{"formula": "ScInGa2O6", "sg": "P-3m1", "xc": "SevenNet-l3i5 (machine-learned potential)", "remark": "without LO-TO splitting", "highest zone-center phonon [cm-1]": 630}
{"formula": "ordered Mg0.5Zn0.5Se0.5Te0.5", "sg": "Pmm2", "case": "+1% equibiaxial strain in (001)", "xc": "WC", "remark": "without LO-TO splitting", "highest zone-center phonon [cm-1]": 275}
{"formula": "half-Heusler TiNiSi", "case": "-3.6% equibiaxial strain in (110)", "xc": "PET-MAD-S 1.6 (machine-learned potential)", "remark": "without LO-TO splitting", "highest zone-center phonon [cm-1]": 411}
{"formula": "ordered Ga0.5Al0.5P", "sg": "P3m1", "case": "at a pressure of 2 GPa", "xc": "PET-OMAD-S (machine-learned potential)", "remark": "without LO-TO splitting", "highest zone-center phonon [cm-1]": 449}
{"formula": "In2AlAs2Sb", "sg": "P3m1", "case": "-2.4% biaxial strain in the (0001) plane", "xc": "DFT-r2SCAN", "remark": "without LO-TO splitting", "highest zone-center phonon [cm-1]": 354}
{"formula": "In2O3", "sg": "C2/c", "xc": "DFT-PBEsol", "remark": "without LO-TO splitting", "highest zone-center phonon [cm-1]": 658, "observed": "In2O3 (cubic bixbyite, Ia-3): highest zone-centre phonon = 628 cm⁻¹ (powder, 300 K, Raman scattering)"}
{"formula": "ScGaO3", "sg": "R32", "case": "-1.2% equibiaxial strain in (0001)", "xc": "SevenNet-l3i5 (machine-learned potential)", "remark": "without LO-TO splitting", "highest zone-center phonon [cm-1]": 644}
{"formula": "NaAlSSe", "sg": "R3m", "xc": "PET-MAD-S 1.6 (machine-learned potential)", "remark": "without LO-TO splitting", "highest zone-center phonon [cm-1]": 607}
{"formula": "GaAl2SbAs2", "sg": "I-4m2", "xc": "SevenNet-l3i5 (machine-learned potential)", "remark": "without LO-TO splitting", "highest zone-center phonon [cm-1]": 351}
{"formula": "YTaN2F2", "sg": "P-4m2", "xc": "DFT-PBE", "remark": "without LO-TO splitting", "highest zone-center phonon [cm-1]": 585}
{"formula": "SnSeTe", "sg": "R3m", "xc": "rev-vdW-DF2", "remark": "without LO-TO splitting", "highest zone-center phonon [cm-1]": 155}
{"formula": "ScCd3C", "sg": "Pm-3m", "xc": "DFT (LDA)", "remark": "without LO-TO splitting", "highest zone-center phonon [cm-1]": 405}
{"formula": "Zn2HgSeTe2", "sg": "P3m1", "xc": "WC", "remark": "without LO-TO splitting", "highest zone-center phonon [cm-1]": 198}
{"formula": "PbSc2ZrO6", "sg": "I-42m", "xc": "SevenNet-l3i5 (machine-learned potential)", "remark": "without LO-TO splitting", "highest zone-center phonon [cm-1]": 708}
{"formula": "gallium mononitride", "sg": "P6_3/mmc", "xc": "DFT-PBE", "remark": "without LO-TO splitting", "highest zone-center phonon [cm-1]": 576, "observed": "GaN (F-43m): highest zone-centre phonon = 552 cm⁻¹"}
{"formula": "PtNi3Si8", "sg": "Cmmm", "xc": "PET-OMat-S (machine-learned potential)", "remark": "without LO-TO splitting", "highest zone-center phonon [cm-1]": 393}